Simulation summary

Calculations on C14H8CuN6O2 in P-1 (at 3 gigapascals) with HSE06+D3(BJ) yield a largest single-site spin moment (m_max) of 0.657 μ_B.
With HSE06, we obtain for CeSF in P4/nmm (-0.75% biaxial strain in the (001) plane) a largest single-site spin moment (m_max) of 0.971 μ_B.
Calculations on La2NiGaO6 in C2/m (AFM stacking of FM (010) layers) with HSE06 yield a largest single-site spin moment (m_max) of 0.917 μ_B.
With PBEsol, we obtain for NaCrO2 in C2/m (fixed InCrO2 cell) a largest single-site spin moment (m_max) of 2.627 μ_B.
Calculations on TlNiAlF6 in P312 with mBJ yield a largest single-site spin moment (m_max) of 1.869 μ_B.
With r²SCAN, we obtain for In2MnZnF6 in Fm-3m (-2% uniaxial strain parallel to [110]) a largest single-site spin moment (m_max) of 4.423 μ_B, an orbital magnetic moment of the most magnetic element of 0.002 μ_B, an E_strained − E_unstrained of 1.136 meV atom⁻¹ and a tension-positive uniaxial stress of -1.299 GPa.
Calculations on Mg2CrTaN4 in P2/m with HSE06 yield a largest single-site spin moment (m_max) of 2.763 μ_B.
With LDA+SOC, we obtain for spinel Ni2GeO4 (-1.5% uniaxial strain parallel to [110]) a largest single-site spin moment (m_max) of 1.513 μ_B and a largest orbital moment magnitude on any atom of 0.172 μ_B. In experiments on unstrained Ni2GeO4 (cubic, Fd-3m), the ordered moment is 2.2 μB (for Ni, 4.2 K).
With HSE06, we obtain for Ba2CoOsO6 in Fm-3m a largest single-site spin moment (m_max) of 2.726 μ_B.
Calculations on AgTlCoCl4 in I-4 (120-degree spiral spin configuration) with HSE06 yield a largest single-site spin moment (m_max) of 2.617 μ_B and an E − E(parallel-spin start) of 0.304 meV per Co atom.
Calculations on trirutile CoTa2O6 with r²SCAN yield a largest single-site spin moment (m_max) of 2.688 μ_B.
Calculations on TaNb2Cr2N5 in Imm2 with HISS yield a largest single-site spin moment (m_max) of 2.658 μ_B.
With PBEsol, we obtain for Ca2CuF8 in C2/m a largest single-site spin moment (m_max) of 0.507 μ_B.
Calculations on SrMnWO6 in P312 with HSE06 yield a largest single-site spin moment (m_max) of 2.954 μ_B.
Calculations on LiY2RuO6 in C2/m (at 5 gigapascals) with HSE06 yield a largest single-site spin moment (m_max) of 2.144 μ_B.
With LDA+U, we obtain for LiLa2FeO6 in R-3 (+1.5% uniaxial strain parallel to [0001]) (remark: not the ground state) a largest single-site spin moment (m_max) of 2.526 μ_B, an E_strained − E_unstrained of 1.696 meV atom⁻¹ and a tension-positive uniaxial stress of 3.381 GPa.
Calculations on MnNiF6 in R-3 with PBEsol+SOC yield a largest single-site spin moment (m_max) of 2.799 μ_B and a largest orbital moment magnitude on any atom of 0.158 μ_B.
Calculations on H2MnO2 in C2/m (-3% biaxial strain in the (001) plane) with r2SCAN+rVV10 yield a largest single-site spin moment (m_max) of 4.542 μ_B. Experimentally, unstrained H2MnO2 (trigonal, P-3m1) has an ordered moment of 4.9 μB (for Mn, 4.2 K).
With r²SCAN, we obtain for Y2NiO4 in Cmce a largest single-site spin moment (m_max) of 1.570 μ_B.
With MGGAC, we obtain for IrPt4Ag3 in P3m1 (remark: doubtful) a largest single-site spin moment (m_max) of 0.683 μ_B.
With optB88-vdW, we obtain for ZrMnO4 in P21/c a largest single-site spin moment (m_max) of 2.612 μ_B.
Calculations on W2ReTe4Se2 in P3m1 with LDA (remark: doubtful) yield a largest single-site spin moment (m_max) of 0.000 μ_B.
Calculations on ZnMoF6 in R-3 with LDA yield a largest single-site spin moment (m_max) of 1.596 μ_B.
Calculations on FeGa2S4 in P-3m1 (spins ferromagnetic) with r2SCAN+rVV10 yield a largest single-site spin moment (m_max) of 3.507 μ_B.
Calculations on LiLa2RuO6 in P21/c (+1.2% biaxial strain in the (001) plane) with PBEsol yield a largest single-site spin moment (m_max) of 1.867 μ_B, a median photon energy hν for optical transitions of 5.859 eV, an E_strained − E_unstrained of 1.589 meV atom⁻¹ and an average in-plane stress (tensile positive) of 2.041 GPa. In experiments on unstrained LiLa2RuO6 (P21/c), the ordered moment is 2.2 μB (powder, for Ru, neutron diffraction).
With HLE16, we obtain for In2MnZr2S6 in C2/m a largest single-site spin moment (m_max) of 4.517 μ_B.
With PBEsol, we obtain for Ni2SiO4 in Fd-3m a largest single-site spin moment (m_max) of 1.552 μ_B. As measured, Ni2SiO4 (Pnma) has an ordered moment of 2.08 μB (for Ni, 2 K, neutron powder diffraction).
With WC, we obtain for Ba2CoZnO2S2 in P3m1 (on the lattice of Sr2CoZnO2S2) a largest single-site spin moment (m_max) of 2.184 μ_B.
Calculations on Sr2MnBr6 in R-3 (on the lattice of Ca2MnBr6) with HSE06 yield a largest single-site spin moment (m_max) of 4.547 μ_B.
With GAM, we obtain for β-Mn2V2O7 (-1.6% equibiaxial strain in (001)) a largest single-site spin moment (m_max) of 4.502 μ_B. In the lab, unstrained Mn2V2O7 (alpha, triclinic, P-1) shows an ordered moment of 5.19 μB (single crystal, for Mn, 4 K, single-crystal neutron diffraction refinement).
With r2SCAN0, we obtain for KGdSeS in P2/m a largest single-site spin moment (m_max) of 7.045 μ_B.
With WC, we obtain for H4CrO2Cl2 in C2/m (120-degree spiral spin configuration) a largest single-site spin moment (m_max) of 2.981 μ_B and a ΔE relative to the FM-initialised state of -13.66 meV per Cr atom.